Calculated properties

LaRuC2 (Cmcm) / DFT (PBEsol) / heat of formation -0.2 eV per atom
Ca3MgO (Pm-3m) / OFR2 / heat of formation -1.2 eV per atom
TaCu2Al (#123) / RPA@r2SCAN / heat of formation -0.1 eV per atom
Hf3Pd5 (#123) / PET-OMAD-S (machine-learned potential) / heat of formation -0.8 eV per atom
Hf2Mo3N4 (#164) / DFT (PBEsol) / heat of formation -1.0 eV per atom
NaPbMnH6 (F-43m) / WC / heat of formation 0.0 eV per atom
YTaO4 (yttrium orthotantalate) (#4) / DFT (PBEsol) / heat of formation -3.3 eV per atom [expt.: YTaO4 (M' monoclinic, P2/c): formation enthalpy -2067 kJ/mol (powder, 298 K, oxide melt solution calorimetry with literature oxide enthalpies)]
InGaWO6 (#163) / DFT (PBEsol) / heat of formation -1.9 eV per atom
AuPd4 (#139) / PET-OMat-S (machine-learned potential) / heat of formation 0.0 eV per atom
Hf3Zr3PtPd (#146) / HSE06 hybrid DFT / heat of formation -0.4 eV per atom
CuAl2Se4 (#166) / r2SCAN+D3(BJ) / heat of formation -0.7 eV per atom
Cu2AlGaO4 (#166) / DFT (PBEsol) / heat of formation -1.7 eV per atom
InBiSb2O8 (#82) / HSE06 hybrid DFT / heat of formation -1.3 eV per atom
TaTi5Pt2 (#115) / HSE06 hybrid DFT / heat of formation -0.7 eV per atom
Pt3NiS8 (#166) / r2SCAN+D3(BJ) / heat of formation -0.5 eV per atom
TaNbCo6 (#25) / MACE-MPA-0 (machine-learned potential) / heat of formation -0.1 eV per atom